Calculated properties

| Formula | Space group | Theory | Result | experiment |
|---|---|---|---|---|
| orthorhombic Si2(CN2)N2 | Aea2 | hybrid DFT (HSE06) | calculated bandgap 5.77 eV | - |
| rhombohedral PbNiF6 | R-3 | hybrid DFT (HSE06) | V/N 14.5 A^3/atom | volume 13.71 Å³/atom (diffraction) |